AlCu2Co2Rh (space group No. 44) / PBEsol / DOS within ~0.2 eV of E_F: 0.984 states/eV per atom / spin polarization near the Fermi level: -43.71 % / largest on-site spin moment: 1.446 μB
PbSn3Cu2 (space group No. 224) / HSE06 (remark: doubtful) / DOS within ~0.4 eV of E_F: 0.489 states/eV per atom
InScCu2O4 (space group No. 166) / r²SCAN / bulk modulus K: 145 GPa
Cu2SrO3 (space group No. 59), -0.8% biaxial strain in the (010) plane / LDA / V/N: 12.5 Å³ per atom
Fe3Si2 (space group R-3m) / PBEsol+DMFT / highest long-lived on-site d-electron moment in the paramagnetic (PM) phase: 0.904 μB / max. instantaneous d moment: 1.894 μB / quasiparticle mass enhancement 1/Z: 2.230
ScSiNO2 (space group Imma) / r²SCAN / ΔE_f: -2.49 eV/atom
Ni4PtPd2Mn (space group No. 123) / HSE06 (remark: doubtful: it includes the strain energy of another functional's geometry) / ΔE_f: -0.25 eV/atom
RhScGe (space group No. 189), -1.6% uniaxial strain along [11-20] / HSE06 / DOS within ~0.2 eV of E_F: 0.248 states/eV per atom / elastic strain energy: 2.950 meV atom⁻¹ / applied uniaxial stress (σ > 0 for tension): -3.686 GPa
Zr2HfS4Se2 (space group No. 164) / r2SCAN+D3(BJ) / lattice constant a: 3.690 Å / unit-cell edge length c: 17.88 Å / crystal density: 5.096 g/cm³ / average nearest-neighbor distance: 2.581 Å
CoAg (space group R-3m), spins alternating (0001) planes / LDA / DOS within ~0.4 eV of E_F: 1.310 states/eV per atom / largest on-site spin moment: 1.648 μB
Cd12V (space group No. 204) / r²SCAN / V/N: 21.6 Å³ per atom
K3SeF (space group No. 221), on the lattice of K3TeF / GW (G₀W₀@LDA) / calculated bandgap: 3.39 eV
V2MgO5 (space group No. 63), -2.4% uniaxial strain along [001] / PBEsol / total magnetic moment per atom: 0.25 Bohr magnetons per atom
PbLi2MgS4 (space group No. 121) / MACE-MPA-0 (machine-learned potential) / V/N: 23.3 Å³ per atom
Ga4Ta2Sc (space group No. 139) / HSEsol / min. optical phonon freq. at Γ (imag. as negative): 85.47 cm⁻¹
Nb6W (space group No. 139) / r²SCAN / crystal density: 9.980 g/cm³ / average nearest-neighbor distance: 2.828 Å / lattice constant a: 3.271 Å / unit-cell edge length c: 23.06 Å / mean distance between the niobium site and the 8 closest atoms: 2.845 Å
Bi2VZr3Hf3 (space group No. 189) / LDA / DOS within ~0.2 eV of E_F: 0.851 states/eV per atom
InB3PBi3 (space group No. 25) / PBEsol / V/N: 20.7 Å³ per atom
NbLu2NaO6 (space group No. 14) / MACE-MPA-0 (machine-learned potential) / min. optical phonon freq. at Γ (imag. as negative): 56.52 cm⁻¹
ZrAu8 (space group I4/mmm) / EAM (force field) / isotropic shear modulus μ (Hill approximation): 20.21 GPa / isotropic Young's modulus in the Voigt–Reuss–Hill (VRH) scheme: 57.89 GPa / single-crystal elastic constant C11: 179.0 GPa / single-crystal elastic constant C12: 110.1 GPa / single-crystal elastic constant C13: 137.3 GPa / single-crystal elastic constant C33: 153.9 GPa
carbonyl sulphide (COS) (space group No. 160), at 3 GPa / optB88-vdW / V/N: 16.8 Å³ per atom
carbon diselenide (CSe2) (space group No. 205) / MS-PBEl / direction-averaged hole mass m_h (harmonic mean): 1.227 m0
Cd2Ag3SbO6 (space group No. 12) / HSE06 / ΔE_f: -0.88 eV/atom
AlCo2Ti (space group No. 123), on the lattice of TiRu2Al / LAK (remark: doubtful) / DOS within ~0.2 eV of E_F: 0.456 states/eV per atom / mean Fermi velocity ⟨v_F⟩: 4.007 10⁵ m/s / spin polarization near the Fermi level: 24.14 % / largest on-site spin moment: 1.309 μB; vs expt.: unstrained AlCo2Ti (Fm-3m): ordered moment = 0.35 μB (for Co)
Hf2O (space group No. 164) / LAK / DOS within ~0.2 eV of E_F: 0.210 states/eV per atom / mean Fermi velocity ⟨v_F⟩: 6.812 10⁵ m/s
Li2HPS4 (space group No. 1) / r²SCAN / ΔE_f: -0.79 eV/atom
ScBiCu2Se4 (space group No. 38) / PBE0 / strong-absorption onset (α = 10 μm⁻¹): 2.554 eV / optical reflectivity at a wavelength of 589 nm: 33.20 % / refractive index n (λ = 589 nm): 3.718 / Im(ñ) at 589 nm: 0.042 / refractive index n (λ = 193 nm): 2.211 / Im(ñ) at 193 nm: 2.268
NiPdMo2Si2 (space group No. 216) / PET-OMat-S (machine-learned potential) / ΔE_f: 0.15 eV/atom
CrPbS2 (space group No. 129) / PBEsol (remark: doubtful) / E_MCA (positive: easy axis, negative: easy plane): -0.006 meV atom⁻¹
AlYO2S (space group No. 99) / LAK (remark: doubtful) / direction-averaged hole mass m_h (harmonic mean): 0.856 m0
Zn2Mg2SrBaN4 (space group No. 38) / PET-MAD-S 1.6 (machine-learned potential) (remark: without LO-TO splitting) / highest optical phonon frequency at Γ: 764 cm⁻¹
NbGeC2 (space group No. 156), +2% biaxial strain in the (0001) plane, other dimensions held / PBEsol / calculated bandgap: 0.00 eV